Simulation summary

ordered Mo0.25W0.75 in Cmcm | r2SCAN | average DOS within approximately ±0.2 eV of the Fermi level: 0.472 states/eV per atom
Ga2NbHf2 in P4/mbm | PBEsol | lowest zone-center optical phonon frequency (negative if imaginary): 73.40 1/cm
SnPb4S2Se3 in R-3m, +2% biaxial strain in the (0001) plane | r2SCAN | out-of-plane strain ε_⊥ for the (0001) orientation: -2.075 %
perovskite TaKO3 | BLYP | volume per atom: 13.4 Å3/atom [measured: volume 12.69 Å³/atom (298 K, diffraction)]
HfO3 in Cmcm, -0.5% biaxial strain in the (010) plane | r2SCAN+D3(BJ) | lattice parameter along the a axis: 3.975 angstrom | b: 14.46 angstrom | unit-cell parameter c: 3.192 angstrom | crystal density: 8.200 g/cm³ | mean distance to the closest neighbouring atom: 1.820 angstrom | smallest first-neighbour distance of oxygen: 1.505 angstrom
LaZnGeI in R-3m, +3.6% biaxial strain in the (0001) plane | HSE06+D3 | volume per atom: 31.0 Å3/atom
Al5NiRu4 in C2/m, -1.5% uniaxial strain along [010] | r2SCAN | largest Al–ligand distance in the first coordination shell: 3.039 angstrom | average Poisson strain: 0.393 %
TaMo3Se6Te2 in Cm | r2SCAN-L | average DOS within approximately ±0.4 eV of the Fermi level: 0.387 states/eV per atom
BaBiS3 in P-1 | PBEsol | enthalpy of formation: -0.97 eV/atom
Mn2CuSe4 in Fd-3m, spins tetrahedral | WC | magnetic moment per atom: 0.00 μ_B/atom
Li2PbGeSe4 in I-42m | PET-OMat-S (machine-learned potential) (remark: without LO-TO splitting) | highest Γ-point phonon frequency: 343 1/cm
Mg7Sn in Fm-3m, +1% biaxial strain in the (001) plane | PBEsol | volume per atom: 22.7 Å3/atom
WV3Ge8 in Immm | PET-OMat-S (machine-learned potential) (remark: without LO-TO splitting) | highest Γ-point phonon frequency: 259 1/cm
Al2AgS4 in P-42m, +1% biaxial strain in the (001) plane | optB88-vdW | average DOS within approximately ±0.2 eV of the Fermi level: 0.621 states/eV per atom | E(ε) − E(0): 1.254 meV per atom | average in-plane stress (σ_xx + σ_yy)/2 (tensile > 0): 0.812 GPa
Ga2Co5Mn in I4/mmm, +1% biaxial strain in the (110) plane | PBEsol | volume per atom: 11.4 Å3/atom
Cr6O in P-31m | PET-OMat-S (machine-learned potential) | lowest zone-center optical phonon frequency (negative if imaginary): 84.07 1/cm
L10 MnPt, +1% biaxial strain in the (100) plane | PBEsol | unit-cell parameter c: 3.734 angstrom | crystal density: 14.72 g/cm³ | mean distance to the closest neighbouring atom: 2.695 angstrom | smallest first-neighbour distance of manganese: 2.695 angstrom | largest Mn–ligand distance in the first coordination shell: 2.769 angstrom | out-of-plane strain ε_⊥ for the (100) orientation: -0.522 % [measured: unstrained MnPt (P4/mmm): c = 3.67 Å (powder)]
BiSnAu in I4mm | LDA | average DOS within approximately ±0.2 eV of the Fermi level: 0.397 states/eV per atom | mean Fermi velocity ⟨v_F⟩: 8.929 10⁵ m/s
GaIn5P4Sb2 in Cm | r2SCAN | calculated minimum direct band gap: 0.151 eV
RuLaBa2O6 in R-3, +1.6% uniaxial strain along [1-100] | WC | magnetic moment per atom: 0.30 μ_B/atom
SnCdLi2 in Fm-3m, on the lattice of Li2CdGe | LDA | elastic stiffness constant C44: 70.51 GPa | Poisson's ratio from the Hill-averaged bulk and shear moduli: 0.288
Ta2Mo5 in R-3m | mBEEF (remark: doubtful: it includes the strain energy of another functional's geometry) | enthalpy of formation: -0.14 eV/atom
K2GeI4 in I4/mmm | PBEsol | bulk elastic modulus: 15 GPa
NbLu3O7 in Pnma | MACE-MPA-0 (machine-learned potential) | enthalpy of formation: -3.50 eV/atom